Calculated properties

At the r²SCAN level, rhombohedral HfZrSe₄ [R-3m] (remark: doubtful: it includes the strain energy of another functional's geometry) shows an energy of formation of -1.17 eV/atom.
In experiments on Zn3As2 (Pn-3m), the volume is 19.61 Å³/atom (diffraction). According to PBE, Zn3As2 [Pn-3m] has a volume of 20.7 Å³/atom.
At the LDA level, trigonal GeSi₃C₃Sn [P3m1] shows an energy of formation of 0.40 eV/atom.
In the lab, SnO2 (P42/mnm) shows a band gap of 3.6 eV (n-type). According to revPBE, trigonal SnO₂ [P3₁21] has a calculated smallest direct gap of 2.027 eV.
Experiment gives ZnF2 (P42/mnm) at ambient pressure a band gap of 7.0 eV. At the GW (G0W0 from PBEsol) level, cubic ZnF₂ [Fm-3m] (at 2.5 GPa) shows a calculated smallest direct gap of 7.578 eV.
According to PBE, AuCuSn2 [Pnnm] (+3% biaxial strain in the (100) plane, other dimensions held) has a density of states within about 0.2 eV of the Fermi level of 0.359 states/eV per atom, an energy relative to the unstrained cell of 18.22 meV/atom and a mean in-plane stress, positive in tension of 4.341 GPa.
According to PBEsol, monoclinic Ni₃Fe₄ [C2/m] has a lowest optical phonon at the zone centre (negative if imaginary) of -67.56 cm⁻¹.
According to HSE06@PBE, a sheet of W2Se3S has an electron affinity of 3.30 eV.